DFT results

Q: What does PBEsol give for Mg3Al2N4 [C2/c] (remark: without LO-TO splitting)?
A: The ω_max(Γ) is 783 cm⁻¹.

Task: estimate the MS2 result for LaYH6O6 [P-6] (biaxial ε_∥ = +1.2%, (0001) plane).
Answer: conduction-band effective mass 0.58 mₑ

Task: estimate the PET-OMAD-S (machine-learned potential) result for TiO2-II [Pbcn].
Answer: volume 10.1 A^3/atom
As measured, TiO2 (P42/mnm) has a volume of 10.41 Å³/atom (diffraction).

Task: estimate the LDA result for CuZr [Pm-3m] (uniaxial strain ∥ [110]: -0.5%).
Answer: near-Fermi-level density of states (DOS, window half-width ≈ 0.2 eV) 1.276 states/eV per atom, average Fermi velocity 3.238 10⁵ m/s, strain-induced change in total energy 0.073 meV per atom and uniaxial stress (tension positive) -0.400 GPa

Q: What does PBE give for VNbO4 [P21/c]?
A: The near-Fermi-level density of states (DOS, window half-width ≈ 0.4 eV) is 0.542 states/eV per atom, the spin polarization P close to the Fermi level is 90.16 % and the max. atomic spin moment m_s is 1.702 Bohr magnetons.

Task: estimate the PBEsol result for Cu2ScAlO4 [C2/m] (+0.5% uniaxial strain along [010]).
Answer: volume 11.3 A^3/atom

Task: estimate the MS2 result for Ba2VNbO6 [P4/mmm] (-1.5% uniaxial strain along [001]).
Answer: net magnetic moment μ 0.18 μ_B/atom

Q: What does PBE+rVV10L give for Ni4GeSi3 [Pm]?
A: The near-Fermi-level density of states (DOS, window half-width ≈ 0.2 eV) is 0.277 states/eV per atom.